1. Bi1 Ir1 Pd2 Sb1 Te1 (space group Pnma), (011) face: DFT-PBEsol surface energy 0.9 J/m^2
2. La1 N1 (space group P4/nmm): vdW-DF3-opt2 density ρ 6.92 g/cm^3, ΔE vs. competing phases 9 meV per atom [experiment: La1 N1 (Fm-3m): density = 6.73 g/cm³]
3. Ca1 Cu1 Sb1 (space group P6_3/mmc): DFT (r2SCAN) G 39 GPa, modulus of elasticity 96 GPa
4. Br1 Cu1 (space group Pnma), hydrogen interstitial defect: r2SCAN, against HSE06's band edges donor depth below E_c 1.60 eV, acceptor transition level relative to the valence band maximum 1.46 eV, distance of the deepest charge transition level from the closer band edge 0.95 eV, H⁺ interstitial formation energy at the valence band edge 0.60 eV
5. Mo22 S47 W3 (space group P31m): hybrid DFT (HSE06) calculated band-gap energy 1.1 eV
6. C3 O2 Ti5 (space group C2/m): DFT (r2SCAN) magnetization M 0.0 μB per atom
7. MoTe2O7 (space group P-1): r2SCAN+rVV10 formation energy per atom -1.5 eV/atom
8. Mo4 Ta3 W5 (space group C2/m), (100) face: DFT-PBEsol surface energy 3.6 J/m^2
9. TiPt5Si (space group P4/mmm), (001) surface: RPBE RPBE-calculated adsorption energy E_ads for CO -0.86 eV
10. CsCa3Ge4 (space group Pmmn): DFT (r2SCAN) magnetization M 0.0 μB per atom
11. Cd1 Mg2 S2 Se1 (space group Cmc2_1): DD-RSH-CAM with spin-orbit coupling calculated band-gap energy 4.2 eV
12. C2 N1 Ti3 (space group Immm), (001) face, slab: large: BEEF-vdW, on RPBE's structures E_ads(H) from BEEF-vdW -0.08 eV
13. Co1 Lu1 Si1 (space group P4/nmm): DFT (r2SCAN) compression modulus 107 GPa
14. As2 Si1 Zn1 (space group C222): DFT (r2SCAN) density ρ 4.71 g/cm^3, ΔE vs. competing phases 8 meV per atom, cohesive energy 3.24 eV/atom [experiment: As2 Si1 Zn1 (chalcopyrite, I-42d): density = 4.7 g/cm³]
15. Ni16CrSi7O32 (space group P-43m): r2SCAN+U density ρ 5.35 g/cm^3, ΔE vs. competing phases 5 meV per atom
16. K2 O4 W1 (space group C2/m): DFT (r2SCAN) density ρ 4.24 g/cm^3, ΔE vs. competing phases -105 meV per atom, cohesive energy 5.38 eV/atom [experiment: density = 4.208 g/cm³ (monoclinic)]
17. Co2 O3 (space group Fddd): DFT (r2SCAN) cell volume per atom 9 A^3/atom
18. Ge3 O9 Sb2 (space group P6_3/m): DFT (r2SCAN) formation energy per atom -1.6 eV/atom
19. YB3O6 (space group P-1), (001) surface: r2SCAN+rVV10 VBM depth below vacuum 8.0 eV
20. Cs2LiSiSe (space group P-42m): hybrid DFT (HSE06) calculated band-gap energy 2.1 eV
21. 2H-YCuO2 (space group P6_3/mmc): r2SCAN+U, with faces that a learned potential relaxed and DFT didn't formation energy of a 5 nm nanoparticle from MLIP-relaxed slabs (no DFT relaxation) -2.528 eV/atom
22. Hg2 Rh3 Sc2 (space group P4/mmm): DFT (r2SCAN) calculated band-gap energy 0.0 eV
23. 1:2 ordered perovskite Ba3CoTa2O9: DFT (r2SCAN) (remark: the magnetic order is undecided) magnetization M 0.0 μB per atom [experiment: saturation moment per atom = 0.1033 μB (hexagonal (trigonal) triple perovskite, powder, 2.1 K, magnetisation isotherm)]
24. Al1 Mn2 O8 Sc3 (space group P4_332), neutral oxygen-site vacancy, O-rich regime: r2SCANh formation energy E_f 6.7 eV
25. O9 Si4 Sr1 (space group P2_1): PBE0 formation energy per atom -3.0 eV/atom
26. K2 Se2 Zn1 (space group Ibam), (010) face: DFT (r2SCAN) surface energy 0.2 J/m^2
27. LiMgPtGa (space group P-3m1): DFT-PBEsol G 30 GPa, modulus of elasticity 80 GPa
28. Al3 Ga1 Li4 O8 (space group C2), neutral gallium-site vacancy: DFT (r2SCAN) total magnetic moment change ΔM upon vacancy formation 1 μ_B
29. La11 Nb4 O28 Tl1 (space group Pm): hybrid DFT (HSE06) calculated band-gap energy 3.4 eV
30. Ir1 Ni3 Pt4 Ta4 (space group Pm): DFT (r2SCAN) formation energy per atom -0.6 eV/atom
31. AgZn2AlTe4 (space group I-4), interstitial H: r2SCAN, against HSE06's band edges donor depth below E_c 0.96 eV, acceptor transition level relative to the valence band maximum 0.88 eV, distance of the deepest charge transition level from the closer band edge 0.88 eV, H⁺ interstitial formation energy at the valence band edge 1.09 eV
32. Li2 Mn2 Ni9 O24 Zn11 (space group P-3m1): r2SCAN+U cell volume per atom 9 A^3/atom